Computed values

[SevenNet-l3i5 (machine-learned potential)] NiAs-type SnCu, at 2 GPa: average volume per atom = 19 A^3/atom; vs observed: SnCu (P63/mmc) at ambient pressure: volume = 19.33 Å³/atom (diffraction)
[DFT-PBEsol] KYS2 (R-3m): B0 = 47 GPa
[DFT-PBEsol] zinc-blende boron phosphide: orientationally averaged effective hole mass (harmonic average) = 0.278 mₑ
[LDA (VWN)] cubic Mg3 O4 Zn1 (Pm-3m, No. 221), -1% biaxial strain in the (001) plane: calculated Eg (direct) = 3.446 eV
[DFT-PBEsol] magnesia (MgO), -1.5% biaxial strain in the (001) plane: ρ_calc = 3.645 g/cm3, mean NN distance = 2.077 Å, minimum distance from O to its nearest neighbors = 2.077 Å, maximum distance from O to its first-shell neighbors = 2.129 Å, (001) out-of-plane strain = 0.983 %; vs observed: unstrained MgO (periclase, Fm-3m): density = 3.58 g/cm³ (298 K)
[DFT-r2SCAN] Zr3NbN4 (Cmmm): formation energy = -1.7 eV atom⁻¹
[GFN1-xTB (tight binding)] GeSiC2 (P-4m2), -0.5% uniaxial strain along [001]: average volume per atom = 12 A^3/atom
[DFT (LDA)] cubic Al1 Cu2 Ti1 (Fm-3m, No. 225): average volume per atom = 13 A^3/atom; vs observed: volume = 13.66 Å³/atom (diffraction)